In the lab, UO2Cl2 (Pnma) shows a volume of 20.99 Å³/atom (diffraction). HSE06+D3(BJ) gives UO2Cl2 [R-3m] a volume per atom of 19.3 Å³ per atom. r2SCAN+rVV10 predicts that SrPdSi [P2_13] (remark: doubtful: it includes the strain energy of another functional's geometry) has an E_f of -0.81 eV/atom. r2SCAN meta-GGA gives Y3AsSb2 [Fmmm] a density of electronic states g(E) within roughly 0.4 eV on either side of the Fermi level of 0.101 states/eV per atom, a shear modulus (VRH average) of 44.48 GPa, a Young's modulus (Voigt–Reuss–Hill average) of 109.7 GPa, a Poisson's ratio (Voigt–Reuss–Hill average) of 0.233, a speed of sound (longitudinal, polycrystalline) of 4.713 km s⁻¹ and a transverse elastic wave velocity in the polycrystal of 2.782 km s⁻¹. r2SCAN meta-GGA gives the (100) surface of BeZnS2 [Pna21] (9.3 Å film) an IP of 6.46 eV. optB88-vdW gives ordered Cs2PbCl2I0.5Br1.5 [Amm2] an electron effective mass m* of 0.32 m0. r2SCAN meta-GGA predicts that a S atom occupying a N lattice site (SN) in CrMo2CN2 [P-6m2] (sublattice concentration 1/8) has a density of electronic states g(E) within roughly 0.4 eV on either side of the Fermi level of 0.402 states/eV per atom, a spin polarization P close to the Fermi level of 33.47 %, a net μ_spin per cell of 7.871 μB and a maximum spin magnetic moment on a single atom of 2.238 μB. HSE06 hybrid DFT predicts that a Pb atom occupying a Ge lattice site (PbGe) (site 1 of 5) in Sn5Ge5Si2 [P3m1] (sublattice concentration 1/15) has an energy of substitution of 0.67 eV. DFT (PBEsol) gives a neutral Ti vacancy defect (VTi) in TiRu2IrCo4 [C2/m] (vs. pure elements, 32 atoms/cell) (remark: doubtful: the cell isn't fully relaxed) a formation energy of 3.63 eV. SCAN predicts that SrIrGe3 [Fmm2] has a density of electronic states g(E) within roughly 0.4 eV on either side of the Fermi level of 0.359 states/eV per atom. r2SCAN meta-GGA gives the (110) face of ordered Mg0.5Zn0.5La [Fm-3m] (8.0 Å thick film) a density of electronic states g(E) within roughly 0.2 eV on either side of the Fermi level of 0.851 states/eV per atom. r2SCAN meta-GGA gives a neutral P-on-Pt antisite (PPt) (site 3 of 3) in Pt8In2P [P4/mmm] (vs. pure elements, 33 atoms/cell) a formation energy of 1.58 eV. HSE06 hybrid DFT predicts that the (110) face of SrSbS2I [P2_1/m] (8.4 Å thick film) has an IP of 6.59 eV.